DFT results

Cd4Mg2Se5Te in Cm by BLYP+D3(BJ) → volume 28.8 Å³ per atom
cristobalite-type aluminum orthophosphate in I-4, +2.25% axial strain in the [100] direction by PET-MAD-S 1.6 (machine-learned potential) → energy relative to the unstrained cell 1.512 meV/atom, uniaxial stress, positive in tension 1.361 GPa
InGaSbAs in P4/nmm by r2SCAN (remark: doubtful: the cell and its end members may not have kept one structure) → energy of mixing from InGaSb2 and InGaAs2 in the P4/nmm structure -0.684 meV/atom
Cd2SnPbBi4 in I-4 by SCAN (remark: doubtful: it includes the strain energy of another functional's geometry) → energy of formation 0.05 eV per atom
RuCu8 in I4/mmm, at 12 gigapascals by r2SCAN → density of states within about 0.2 eV of the Fermi level 0.599 states/eV per atom
SrAuGe3 in I4mm by PBEsol → energy of formation -0.46 eV per atom
α-selenium(IV) oxide by rVV10 (remark: without LO-TO splitting) → top optical phonon 868 cm⁻¹
CoCuAl2 in Imm2 by HSE06 → bulk modulus 153 GPa
B2 NiMn in Pm-3m, +1.6% axial strain in the [110] direction by HSE06 → density of states within about 0.2 eV of the Fermi level 0.134 states/eV per atom, spin polarisation near the Fermi level 100 %, largest spin moment on one atom 4.077 μB, energy relative to the unstrained cell 1.731 meV/atom, uniaxial stress, positive in tension 3.232 GPa
zinc metavanadate in C2 by N12-SX → calculated smallest direct gap 4.155 eV [experimental value: ZnV2O6 (C2/m): smallest direct gap = 2.6 eV (powder, diffuse reflectance)]
W2Al in I4/mmm, on the lattice of V2Al by rev-vdW-DF2 → density of states within about 0.2 eV of the Fermi level 0.821 states/eV per atom, mean Fermi velocity 3.400 10⁵ m/s
Ga2AlPAs2 in Cm by r2SCAN → energy of formation -0.54 eV per atom